Within PBEsol, InAl2BN4 (P-42m) (uniaxial [001] strain of +2%) is found to have an elastic constant C13 of 142.8 GPa, an elastic constant C33 of 317.8 GPa, an elastic constant C44 of 151.9 GPa, an energy relative to the unstrained cell of 2.621 meV/atom, a uniaxial stress, positive in tension of 4.330 GPa and a Poisson's ratio (Hill average) of 0.261. Within PBEsol, Pb2CdTe3 (P-3m1) is found to have a volume of 31.2 Å³ per atom. Mo2RuCu (P4mm) was studied in PBEsol (remark: without LO-TO splitting), where its highest zone-center phonon equals 232 cm⁻¹. Within PBEsol, L10 PtZn (P4/mmm) (at p = 2.5 GPa) (remark: without LO-TO splitting) is found to have a highest zone-center phonon of 213 cm⁻¹. TlYTe2 (R-3m) was studied in PBEsol, where its density equals 6.911 g/cm³, its mean distance to the nearest neighbour equals 3.143 Å, its lattice constant a equals 4.360 Å, its lattice constant c equals 24.02 Å and its mean distance from the Y site to its 6 nearest neighbours equals 3.065 Å. Experimentally, TlYTe2 (R-3m) has a density of 6.49 g/cm³ (α-NaFeO2 type, X-ray density) and a = 4.47, c = 24.32 Å (α-NaFeO2 type). Within EAM (force field), Mo3Al (Pm-3m) is found to have a volume of 17.4 Å³ per atom. cubic Nb3Sn (+1.5% biaxial strain parallel to (001)) was studied in PET-OMAD-S (machine-learned potential), where its volume equals 18.5 Å³ per atom. When unstrained Nb3Sn (Pm-3n) is measured, the volume is 18.64 Å³/atom (diffraction). Ti3CdC (Pm-3m) was studied in PBEsol, where its bulk modulus equals 158 GPa. Within r2SCAN, ZrTi2C3 (I4/mmm) (remark: doubtful) is found to have a Drude plasma energy (mean over directions) of 2.949 eV and a Drude plasma energy (in the basal plane) of 2.795 eV. Within PBEsol, YNi2B2C (I4/mmm) is found to have a resistivity times mean free path, ρλ (along c) of 12.24 10⁻¹⁶ Ω m². 3C-SiC (F-43m) was studied in r2SCAN, where its computed band gap equals 1.72 eV. Experiment gives SiC (F-43m) a band gap of 2.23 eV (3C). Within PBEsol, cubic SrF2 is found to have a Poisson's ratio (Hill average) of 0.296, a longitudinal speed of sound in a polycrystal of 5.236 km/s, a transverse speed of sound in a polycrystal of 2.816 km/s and an elastic Debye temperature of 371.6 K. Experimentally, SrF2 (Fm-3m) has a Poisson's ratio of 0.289 (fluorite, 300 K, Hill average of single-crystal constants, ultrasonic pulse), a longitudinal speed of sound of 5.208 km/s (300 K, Hill average of single-crystal elastic constants), a transverse speed of sound of 2.845 km/s (300 K, Hill average of single-crystal elastic constants) and a Debye temperature of 378 K (cubic, single crystal).